AuGeP in P3m1 by HSE -> calculated band-gap energy 0.00 eV
SnGeAs₂ in I4̄2d by vdW-DF3-opt1 -> calculated band-gap energy 0.00 eV
SnHfO₃ in R3m, -3% biaxial strain in the (0001) plane by DD-r2SCANH -> calculated band-gap energy 4.33 eV
TeO3 in R-3c, +1.6% biaxial strain in the (10-10) plane, other dimensions held by HSE03 -> calculated band-gap energy 2.39 eV; vs observed: unstrained TeO3 (R-3c): optical gap = 3.1 eV (at an unstated temperature, by diffuse reflectance)
Li₂TlGaS₄ in I4̄ by optB88-vdW -> calculated band-gap energy 1.78 eV
TiTaNi2Al4 in Pmm2, -1% uniaxial strain along [001] by GGA-PBEsol -> calculated band-gap energy 0.00 eV
Cs₄H₄TeS₃ in Cm by BLYP+D3 -> calculated band-gap energy 1.17 eV
Pb₂SeTe in P4/nmm, +2.4% biaxial strain in the (001) plane by r²SCAN -> calculated band-gap energy 0.83 eV; vs observed: unstrained PbSe0.5Te0.5 (alloy, Fm-3m): band gap = 0.3 eV (300 K, optical gap)
fluorite-type SrCl₂, -3% biaxial strain in the (001) plane by optB88-vdW -> calculated band-gap energy 5.08 eV; vs observed: unstrained SrCl2 (Fm-3m): band gap = 7.5 eV
LaNi₂Ga in R3̄m, on the lattice of LaNi2Si by rSCAN -> calculated band-gap energy 0.00 eV
YLuV₂O₈ in I4̄ by HSEsol -> calculated band-gap energy 4.22 eV
Al₃P₂As in P4̄m2 by DD-RSH-CAM -> calculated band-gap energy 2.21 eV
In2SbBi in I-42d by revPBE0 (remark: doubtful: the k-mesh, or the interpolation on it, may be too coarse) -> calculated band-gap energy 0.46 eV
Sr₂Sc₃InO₈ in Cm by HSE -> calculated band-gap energy 4.78 eV
NiNbAl₂ in P4/mmm by r²SCAN -> calculated band-gap energy 0.00 eV
wurtzite HgS in P63mc by vdW-DF-C09 -> calculated band-gap energy 0.00 eV; vs observed: HgS (trigonal): band gap = 2.0 eV (approximate value)
ThSi2-type YSi₂, +3% uniaxial strain along [100] by MVS -> calculated band-gap energy 0.00 eV; vs observed: unstrained YSi2 (phase not stated): band gap = 0 eV (metallic, no gap)
Pb₃SnSTe₃ in R3m, +1% uniaxial strain along [0001] by r²SCAN -> calculated band-gap energy 0.70 eV
GaAlNP in R3m, +1% biaxial strain in the (0001) plane by HSE -> calculated band-gap energy 0.00 eV
PdAu₂Zn in I4̄m2 by GGA-PBEsol -> calculated band-gap energy 0.00 eV
Mg₃ZnN in Pm3̄m by GGA-PBEsol -> calculated band-gap energy 0.00 eV
Sr₂ZnAl in R3m by GGA-PBEsol -> calculated band-gap energy 0.00 eV
KRbF₄ in Cmmm by HSE -> calculated band-gap energy 0.00 eV
Cd2Zn2SSe3 in R3m by optPBE-vdW -> calculated band-gap energy 0.47 eV